Computed values

According to rVV10, Sn6H16O4P2 (space group P-1) (remark: doubtful: it relaxed to a cell whose proportions differ from the given one's by over 8%) has an average volume per atom of 15.0 Å3/atom. According to r2SCAN meta-GGA, MgPb2Si2O7 (space group P-42_1m) has a computed Eg of 3.43 eV. At the HSE06 hybrid DFT level, zinc metastannate (space group I4/mcm) shows an average volume per atom of 11.7 Å3/atom. According to PET-OMat-S (machine-learned potential), Al4Ag3LiBa2 (space group P-4m2) has a modulus of rigidity (Hill average) of 9.60 GPa, a VRH-averaged elastic modulus E of 26.84 GPa, an elastic tensor component C11 of 74.50 GPa, an elastic tensor component C12 of 15.87 GPa, an elastic tensor component C13 of 41.25 GPa and an elastic tensor component C33 of 47.95 GPa. According to HISS, indium monoselenide (space group C2/m) (+2% uniaxial strain along [100]) (remark: doubtful: the k-points may have missed a band edge, or a crossing of bands) has a computed smallest direct gap of 2.296 eV. In the lab, unstrained InSe (rhombohedral, R3m) shows a smallest direct gap of 1.35 eV. According to HSE06 hybrid DFT, La4AgZn2Al (space group C2) (remark: doubtful: it includes the strain energy of another functional's geometry) has an energy difference ΔE with respect to the R-3m ordered configuration of -1.992 meV atom⁻¹. At the OFR2 level, L12 GaFe3 (+1% uniaxial strain along [110]) shows a density of states within about 0.2 eV of the Fermi energy of 0.438 states/eV per atom, a Fermi velocity averaged over the Fermi surface of 3.020 10⁵ m/s, a spin polarisation of the electronic states near the Fermi level of -34.36 %, a largest local magnetic moment (spin contribution) of 2.411 Bohr magnetons, an energy difference ΔE with respect to the unstrained lattice of 0.471 meV atom⁻¹ and a uniaxial stress (tension positive) of 1.141 GPa. Measurements on unstrained GaFe3 (Fm-3m) find an ordered moment of 1.7 μB (for Fe). At the rVV10 level, HfNbS4 (space group P-3m1) (+1.6% uniaxial strain along [1-100]) shows an average volume per atom of 21.5 Å3/atom. According to PET-OMAD-S+D3(BJ) (machine-learned potential), C4H3Cl2NS (space group P21/c) (at 3 GPa) has an average volume per atom of 11.5 Å3/atom. In the lab, C4H3Cl2NS (P21/c) at ambient pressure shows a volume of 15.05 Å³/atom (293 K, diffraction). According to PBEsol+DMFT, 1T-VS2 (space group P-3m1) (at 1.5 GPa) has a maximum PM-phase persistent d-shell moment of 0.332 Bohr magnetons, a largest equal-time local magnetic moment of any d shell of 1.816 Bohr magnetons and a quasiparticle mass enhancement of 1.340. According to DFT (PBEsol), In3NaSb2Te2 (space group P-4m2) has a lowest q = 0 optical phonon frequency ν_opt (minus sign if imaginary) of 27.35 1/cm. At the HSE06+D3 level, C4H9N5 (space group C2/c) (-1.5% biaxial strain in the (001) plane) shows a computed Eg of 6.96 eV. According to PBEsol+DMFT, NiEr2BaO5 (space group Immm) has a maximum PM-phase persistent d-shell moment of 1.822 Bohr magnetons and a largest equal-time local magnetic moment of any d shell of 1.878 Bohr magnetons. At the DFT-LDA level, KHCl2 (space group R-3m) (remark: doubtful) shows a hole conductivity effective mass (directional harmonic mean) of 1.809 mₑ. According to DFT (PBEsol), BaLaNO (space group Pca21) has a hole conductivity effective mass (directional harmonic mean) of 1.630 mₑ. According to DFT (PBEsol), MgCa4Te5 (space group R-3m) (at 3 GPa) has an electron band mass of 0.34 mₑ. According to HSE06+BSE, ThZrTiO6 (space group Cm) (-1.6% uniaxial strain along [100]) (remark: doubtful) has a binding energy Eb of the lowest-energy direct exciton of 0.849 eV, a lowest optically allowed excitonic transition energy of 4.270 eV and a refractive index at 589 nm including excitonic effects of 2.216. At the r2SCAN meta-GGA level, K3SiH7 (space group P4/mbm) shows an average volume per atom of 13.8 Å3/atom. According to EAM (force field), NiAu5 (space group P2/m) has a modulus of rigidity (Hill average) of 34.37 GPa, a VRH-averaged elastic modulus E of 96.50 GPa, a ν (Hill average) of 0.404, a polycrystalline P-wave velocity of 3.442 km/s, a polycrystalline transverse sound velocity of 1.383 km/s and a Debye temperature derived from elastic moduli of 184.8 K. According to r2SCAN meta-GGA, FeMoLu (space group Imma) (remark: doubtful: it includes the strain energy of another functional's geometry) has a heat of formation of 0.12 eV/atom. At the DFT-LDA level, Cu3Au-type Ir3Sc shows an average volume per atom of 14.5 Å3/atom. At the HSE06 hybrid DFT level, IrCoMo4WTa (space group Pmm2) shows a computed Eg of 0.00 eV. At the PBEsol+DMFT level, copper titanate (space group P-1) shows a maximum PM-phase persistent d-shell moment of 0.833 Bohr magnetons and a largest equal-time local magnetic moment of any d shell of 0.937 Bohr magnetons. According to RPA@r²SCAN, SbGaO3 (space group P4mm) has a heat of formation of -1.63 eV/atom. At the r²SCAN50 level, Ba2GeSe2S2 (space group P2_1/m) (on the lattice of Ba2SiSe2S2) shows a computed smallest direct gap of 5.314 eV. At the DFT (PBEsol) level, NiMn2PdPt2Co2 (space group C2/m) shows an incompressibility of 196 GPa. According to r2SCAN meta-GGA, Ag4ScCa2Ge3 (space group P-4m2) has an average volume per atom of 21.1 Å3/atom. According to r2SCAN meta-GGA, Cd4GeSiO8 (space group P2/m) (+2.4% biaxial strain in the (010) plane, other dimensions held) has a computed smallest direct gap of 1.021 eV. At the HSE06 hybrid DFT level, PdLi2Sr (space group Cmcm) shows an average volume per atom of 24.0 Å3/atom. At the DFT (PBEsol) level, cubic pyrochlore calcium pyrotantalate (+1% uniaxial strain along [110]) shows a hole conductivity effective mass (directional harmonic mean) of 1.595 mₑ, an energy difference ΔE with respect to the unstrained lattice of 0.936 meV atom⁻¹ and a uniaxial stress (tension positive) of 2.524 GPa. According to r2SCAN meta-GGA, Y3TiN (space group Pm-3m) has a ν (Hill average) of -0.398, a polycrystalline P-wave velocity of 3.725 km/s, a polycrystalline transverse sound velocity of 2.986 km/s and a Debye temperature derived from elastic moduli of 334.4 K. At the TASK level, CaBa3Se4 (space group P4/mmm) shows an electron band mass of 0.43 mₑ.